| Crystal | Space group | System | Functional | Remark | Result | experimental value |
|---|---|---|---|---|---|---|
| C10H12N4O5Se | P1 | - | HISS | doubtful | hole conductivity effective mass (directional harmonic mean) 5.525 m0 | - |
| WSe2 | P-6m2 | P = 1.5 GPa | rev-vdW-DF2 | - | hole conductivity effective mass (directional harmonic mean) 0.931 m0 | WSe2 (single layer, P63/mmc): hole mass = 0.54 m_e (monolayer, film, ARPES) |
| CsRbSb2O5 | P1 | - | PBEsol | doubtful | hole conductivity effective mass (directional harmonic mean) 4.458 m0 | - |
| Si2C3 | C2/m | - | MS0 | - | hole conductivity effective mass (directional harmonic mean) 0.454 m0; median energy of optical excitations 6.714 eV | - |
| CuInSiTe4 | I-4 | - | rSCAN | - | hole conductivity effective mass (directional harmonic mean) 0.294 m0 | - |
| Mg2Zn4S5Te | P3 | - | r²SCAN | - | hole conductivity effective mass (directional harmonic mean) 0.487 m0 | - |
| RbCl3 | R-3m | - | r²SCAN | doubtful | hole conductivity effective mass (directional harmonic mean) 2.348 m0 | - |
| Pb4Bi4Se5Te5 | Pm | - | r²SCAN | - | hole conductivity effective mass (directional harmonic mean) 0.272 m0 | - |
| LiSc2NbO6 | R3 | - | TASK | doubtful | hole conductivity effective mass (directional harmonic mean) 5.684 m0 | - |
| Sr5CaO6 | C2/m | - | r²SCAN | - | hole conductivity effective mass (directional harmonic mean) 0.887 m0 | - |
| YTaN2O | Pmc21 | - | SOGGA | - | hole conductivity effective mass (directional harmonic mean) 0.881 m0 | - |
| NaAg3HfTe4 | P-43m | uniaxial strain ∥ [001]: +2.4% | GLLB-SC | - | hole conductivity effective mass (directional harmonic mean) 0.548 m0 | - |
| PNO2F6 | C2/m | P = 2 GPa | LDA | - | hole conductivity effective mass (directional harmonic mean) 5.091 m0 | - |
| Ba3SnTe3S | Cm | - | PBEsol | doubtful | hole conductivity effective mass (directional harmonic mean) 2.275 m0 | - |
| NaLiPb2Cl6 | R3 | - | PBEsol | - | hole conductivity effective mass (directional harmonic mean) 2.016 m0; arithmetic mean of the Voigt and Reuss shear moduli 7.95 GPa; isotropic Young's modulus in the Voigt–Reuss–Hill (VRH) scheme 21.21 GPa; C11 33.61 GPa; C12 20.56 GPa | - |
| Al3Cu3SeS5 | P31m | - | r2SCAN+D3(BJ) | doubtful | hole conductivity effective mass (directional harmonic mean) 1.378 m0 | - |